DFT results

Compound  Symmetry  System  Method  Remark  Result  measured
CO2-III  Cmce  at 2 GPa  r²SCAN+D3(BJ)  -  calculated smallest direct gap 8.033 eV  -
Ni4BSi  P4/mmm  -  LDA  -  density of states within about 0.2 eV of the Fermi level 0.325 states/eV per atom  -
tetragonal V4Co5Sb5  I-4, no. 82  -  WC  -  hole mass (harmonic mean over directions) 1.717 m_e  -
orthorhombic TaW3Ni2  Cmmm, no. 65  -  PBEsol  -  density of states within about 0.2 eV of the Fermi level 0.665 states/eV per atom; shear modulus (Hill average) 100.7 GPa; Young's modulus (Hill average) 269.0 GPa; Poisson's ratio (Hill average) 0.336; longitudinal speed of sound in a polycrystal 4.960 km/s; transverse speed of sound in a polycrystal 2.467 km/s  -
trigonal CoAu2Sn2  P3m1, no. 156  -  OFR2  doubtful: it relaxed to a cell whose proportions differ from the given one's by over 8%  volume 19.3 Å³ per atom  -
Cs2Rb2KCuSb2  R-3m  +2% biaxial strain in the (10-10) plane  HSE06  -  calculated smallest direct gap 1.317 eV; energy relative to the unstrained cell 2.623 meV/atom; mean in-plane stress, positive in tension 0.495 GPa  -
Lu9ZnGa2  Cmmm  -  SevenNet-0 (machine-learned potential)  doubtful: it relaxed to a cell whose proportions differ from the given one's by over 8%; without LO-TO splitting  highest zone-center phonon 127 cm⁻¹  -
AuAg  P4/nmm  -  HSEsol  doubtful  mean Fermi velocity 11.61 10⁵ m/s  -
orthorhombic BaAg2Pd  Cmcm, no. 63  -1.6% biaxial strain in the (100) plane  SG4  -  volume 23.3 Å³ per atom  -
tetragonal Au2CuPbTe4  I-42m, no. 121  -  r²SCAN+SOC  -  formation energy -0.08 eV per atom  -
monoclinic C6Cl4Te6Ru2  C2/m, no. 12  at 2 GPa  LDA  -  calculated band gap 0.92 eV  -
orthorhombic BaPdBi2  Cmcm, no. 63  -  PET-OMat-S (machine-learned potential)  -  bulk modulus 44 GPa  -
In6N5As  P31m  -2.4% uniaxial strain along [11-20]  r2SCAN  -  lattice constant a 6.365 Å; lattice constant c 5.965 Å; density 6.733 g/cm³; mean distance to the nearest neighbour 2.194 Å; shortest distance from As to its first shell of neighbours 2.553 Å; longest distance from As to its first shell of neighbours 2.603 Å  -
tetragonal MnAlSi  P4/nmm, no. 129  -  PET-OMat-S (machine-learned potential)  -  bulk modulus 142 GPa  -
hexagonal FeB (iron monoboride)  P-6m2, no. 187  +1.5% uniaxial strain along [1-100]  r2SCAN  -  lattice constant a 2.659 Å; lattice constant c 2.664 Å; density 6.847 g/cm³; mean distance to the nearest neighbour 2.025 Å; shortest distance from B to its first shell of neighbours 2.025 Å; longest distance from B to its first shell of neighbours 2.032 Å  unstrained FeB (Pnma): density 6.75 g/cm³
Al3B4N4P3  Imm2  -  r²SCAN+rVV10  -  calculated band gap 0.00 eV  -
orthorhombic CrMnO2F2  Cmmm, no. 65  -  HSE06  -  magnetic moment 1.17 μB per atom  -
rhombohedral SrBr2 (strontium dibromide)  R-3m, no. 166  -  r²SCAN+rVV10  -  volume 36.3 Å³ per atom  SrBr2 (P4/n): volume 32.22 Å³/atom (diffraction)
Zn2Cd3SeTe4  Cm  -  AM05  -  electron effective mass 0.07 electron masses  -
monoclinic Ag2Sb2MnSe6  C2/m, no. 12  -  LDA  -  magnetic moment 0.33 μB per atom  -
dolomite CaMgC2O6  R-3  -  r²SCAN+D3(BJ)  without LO-TO splitting  highest zone-center phonon 1459 cm⁻¹  highest zone-centre phonon 1441 cm⁻¹ (295 K, Raman)
trigonal ScTlSe2O8  P-3m1, no. 164  -  MACE-MPA-0 (machine-learned potential)  without LO-TO splitting  highest zone-center phonon 904 cm⁻¹  -
AgTe2O5  C2/c  +1.6% biaxial strain in the (001) plane, other dimensions held  EV93  -  density of states within about 0.4 eV of the Fermi level 0.257 states/eV per atom  -
tetragonal CsK2MnSe4  I-42m, no. 121  spins 120° spiral  AM05  -  magnetic moment 0.00 μB per atom  -